DFT results

intermetallic Ca2Sc8Pt9 (space group R-3m) by r2SCAN -> density 10.02 g/cm³, energy above competing phases 13 meV/atom, cohesive energy 5.83 eV/atom, states at Fermi level 0.49 per eV per atom
strontium aluminum silicide Sr3Al10Si2 (space group I4/mmm), (109) slab by r2SCAN -> surface energy 0.75 J/m2
MoTe2O7 (space group P2_1/c) by r2SCAN+rVV10 -> net moment 0.00 μB/atom
Li2Ca(CO3)2·2H2O (space group P2_1/c) by r2SCAN+rVV10 -> density 2.23 g/cm³, energy above competing phases 35 meV/atom, cohesive energy 4.92 eV/atom
Au (space group R-3c) by r2SCAN+rVV10 -> net moment 0.00 μB/atom
rhenium carbide Re3C2 (space group R-3m) by r2SCAN -> energy of formation 0.05 eV/atom
intermetallic Sc2Fe2RuAl (space group C2/m) by r2SCAN -> volume 15.8 Å³/atom
Bi11CmGe12Te36 (space group P321) by r2SCAN+rVV10 -> density 6.49 g/cm³, energy above competing phases 5 meV/atom, cohesive energy 3.09 eV/atom, states at Fermi level 0.00 per eV per atom
potassium barium magnesium hydride K2Ba5Mg3H18 (space group R-3m) by r2SCAN -> bulk modulus 32 GPa
LaPt4 (space group P6/mmm) by r2SCAN -> bulk modulus 168 GPa
(331) intermetallic NiGa2 surface (space group Fm-3m), spin polarization neglected by r2SCAN -> surface energy 1.36 J/m2
Ca5Cu2Ga2As4S2 (space group R-3m) by DD-r2SCANH with spin-orbit coupling -> calculated band gap 0.59 eV
MgAl2SiSb4 (space group I-4) by r2SCAN+rVV10 -> volume 29.5 Å³/atom
cesium nickel platinum germanide Cs2NiPt3Ge4 (space group I2_12_12_1) by r2SCAN -> energy of formation -0.43 eV/atom
potassium chromium sulfide KCr20S32 (space group C2/m) by r2SCAN -> mean surface energy of the equilibrium shape 0.17 J/m², share of the equilibrium shape on its main form of face 80 %, flatness of the equilibrium shape 6.89, elongation of the equilibrium shape 1.48
BaZnO2 (space group P3121) by HSE06 -> calculated least direct gap 3.96 eV
(001) MoP2S surface (space group P-1) by r2SCAN -> work function 5.18 eV
intermetallic Ba3Ag4 (space group Immm) by r2SCAN+rVV10 -> shear modulus 13 GPa, Young's modulus 33 GPa
ordered inverse spinel Mg2SnO4 (space group P4_122) by r2SCAN+rVV10 -> energy of formation -2.57 eV/atom
K4(PO4)(OH) (space group P213) by r2SCAN -> volume 17.3 Å³/atom
Hg5Cd12GeSe6S12 (space group Cm) by r2SCAN+rVV10 -> shear modulus 14 GPa, Young's modulus 40 GPa
Zn24Be7PtTe32 (space group C2), (10-1) surface by r2SCAN -> surface energy 0.47 J/m2
(311) Cs3Ga7Ge6As4 surface (space group F-43m) by r2SCAN+rVV10 -> surface energy 0.76 J/m2
NdTa3O9 (space group Pmc21) by r2SCAN -> volume 13.8 Å³/atom; vs experiment: NdTa3O9 (P21/m): volume = 12.79 Å³/atom (diffraction)